With r2SCAN+rVV10, we obtain for a (0 1 0)-oriented surface of TaVO5 (tantalum vanadium oxide) (P21/m) (thickness t = 7.5 Å) an IP of 6.96 eV.
Calculations on a two-dimensional (2D) nanosheet of Hf3S5Se (R3) (1-layer slab) with PBE+D3(BJ) yield an IP of 6.15 eV.
Calculations on wurtzite aluminum antimonide (11-20) (thickness t = 4.4 Å) with HSE06@PBE yield an IP of 5.67 eV. Experiment gives AlSb (phase not stated) an ionisation energy of 5.22 eV (photothreshold).
With r2SCAN+rVV10, we obtain for a sheet of Bi3SbTe6 (remark: doubtful) an IP of 5.39 eV.
With PBE+D3(BJ), we obtain for a (11-20)-oriented surface of MgZnO2 (magnesium zinc oxide) (R-3m) (thickness t = 6.1 Å) an IP of 4.72 eV.
With GGA-PBEsol, we obtain for a (11-20)-cut slab of AlBN2 (≈7-Å-thick layer, film plane {110} in the underlying cubic frame, outermost Al exchanged for Sc) an IP of 3.10 eV.
Calculations on a (0 1 0)-oriented surface of Al5InAs6 (aluminum indium arsenide) (Cm) (thickness t = 12.2 Å) with GGA-PBEsol yield an IP of 5.29 eV.
With DFT-LDA, we obtain for a two-dimensional (2D) nanosheet of In2SeS (R3m) (N = 2 layers) (remark: doubtful) an IP of 6.09 eV.
With GGA-PBE, we obtain for the (11-20) surface of alpha-LiAlO2 (R-3m) (5.7 Å film) an IP of 5.99 eV.
With HSE06@PBE, we obtain for a two-dimensional (2D) nanosheet of boron nitride (P-6m2) (N = 3 layers) an IP of 6.60 eV.
Calculations on SnGe2N4 (0 1 0) (P21/m) (thickness t = 8.1 Å) with GGA-PBE yield an IP of 5.78 eV.
With PBE0@PBE, we obtain for the (110) surface of zinc-blende GaP (F-43m) (7.8 Å film) an IP of 6.16 eV. When it is measured, the ionisation energy is 6.01 eV ((110) face).
Calculations on CdCaGeP2 (11-20) (P63mc) (thickness t = 5.9 Å) with GGA-PBE yield an IP of 4.64 eV.
Calculations on lanthanum yttrium oxide (11-20) (P-3m1) (thickness t = 5.7 Å) with HSE06@PBE yield an IP of 5.02 eV.
Calculations on a sheet of Ga2SeS with HSE06 hybrid DFT (remark: doubtful) yield an IP of 6.50 eV.
With r2SCAN meta-GGA, we obtain for a two-dimensional (2D) nanosheet of GeSSe (remark: doubtful) an IP of 5.96 eV.
Calculations on the (11-20) surface of Ga2NAs (P3m1) (7.3 Å film) with WC yield an IP of 4.98 eV.
Calculations on wurtzite magnesium selenide (11-20) (thickness t = 4.2 Å) with GGA-PBEsol yield an IP of 6.43 eV.
Calculations on a two-dimensional (2D) nanosheet of GeSi3H with GGA-PBE yield an IP of 4.45 eV.
Calculations on cesium selenide (0 0 1) (Pnma) (thickness t = 10.7 Å) with HSE06@PBE yield an IP of 3.38 eV.
With GGA-PBE, we obtain for CuPt-ordered Ga2PAs (11-20) (R3m) (thickness t = 4.0 Å) an IP of 5.40 eV.
Calculations on a two-dimensional (2D) nanosheet of rhombohedral antimony telluride (N = 2 layers) with PBE+D3(BJ) yield an IP of 4.64 eV.
With GGA-PBEsol, we obtain for λ-lanthanum borate (0 1 0) (thickness t = 5.1 Å) an IP of 6.26 eV.
With GGA-PBE, we obtain for Hg2SeTe (11-20) (P3m1) (thickness t = 6.9 Å) an IP of 5.38 eV.